Calculated properties

1. RbGeBrI2 (Cm), +2.4% uniaxial strain along [001]: PET-OMat-S (machine-learned potential) volume 45.0 Å³/atom
2. ZrTi3Si4 (Pmm2, #25): DFT-PBEsol volume 15.2 Å³/atom
3. Al6As5Sb (P3m1, #156), +0.5% biaxial strain parallel to (0001): GFN1-xTB (tight binding) volume 22.4 Å³/atom
4. Li2TaNbO6 (R3): SevenNet-0 (machine-learned potential) volume 11.0 Å³/atom
5. NaBaZrBiO6 (P4/nmm), -0.5% uniaxial strain along [110]: DFT-r2SCAN volume 14.5 Å³/atom
6. Al3B5N4As4 (Cm, #8): optB88-vdW volume 14.3 Å³/atom
7. fcc elemental ruthenium: DFT-PBEsol volume 13.4 Å³/atom [lab value: Ru (P63/mmc): volume = 13.55 Å³/atom (diffraction)]
8. Pb5SSeTe3 (I4mm, #107), uniaxial strain ∥ [001]: +1.6%: GFN1-xTB (tight binding) volume 28.4 Å³/atom
9. La2FeVS6 (Fm-3m, #225): DFT-PBEsol volume 18.7 Å³/atom
10. GeZr2O6 (I4/mmm, #139): SevenNet-0 (machine-learned potential) volume 10.8 Å³/atom
11. cubic caesium tin bromide: DFT-PBEsol volume 38.7 Å³/atom
12. BaCaYSbO6 (F-43m): MACE-MPA-0 (machine-learned potential) volume 15.0 Å³/atom
13. Pb2SSe (Pmm2, #25), uniaxial strain ∥ [010]: +0.5%: WC (remark: doubtful) volume 27.8 Å³/atom
14. Ba2Sr2Sn3Si5 (Cm, #8), -3% biaxial strain parallel to (001): MACE-MPA-0 (machine-learned potential) volume 28.6 Å³/atom
15. lithium indate (LiInO2) (I41/amd, #141), +2.4% biaxial strain parallel to (100): PET-OMat-S (machine-learned potential) volume 11.7 Å³/atom
16. InAlS3 (R32, #155): MACE-MPA-0+D3(BJ) (machine-learned potential) volume 19.4 Å³/atom